Fe3Rh in Fm-3m, no. 225, transition: Curie
functional: PBE force theorem, mean field
MFA Curie temperature from force-theorem Jij: 1814 K

Re3OsN in P-3m1, no. 164
functional: DFT (r2SCAN)
elastic shear modulus: 232 GPa
E: 586 GPa

KAlSiS4 in I-4
functional: HSEsol
volume: 26 A^3/atom

CaRh2P2 in I4/mmm, no. 139
functional: DFT (r2SCAN)
ρ_calc: 6.57 g/cm^3
energy relative to the most stable decomposition products: 32 meV per atom
cohesion energy: 5.01 eV per atom
total DOS at the Fermi energy: 0.631 per eV per atom

K2Te2 in P-62m
functional: r²SCAN+rVV10
volume: 42 A^3/atom
expt.: volume 43.66 Å³/atom (diffraction)

ordered Zr0.2Ti0.8C in I4/m, no. 87
functional: DFT (PBE)
volume: 11 A^3/atom

ordered Mg0.75Cd0.25S in P-43m, no. 215
functional: hybrid DFT (HSE06)
calculated bandgap: 3.8 eV

Ba3Bi2Te2S4 in R-3m, no. 166
functional: hybrid DFT (HSE06)
calculated bandgap: 1.2 eV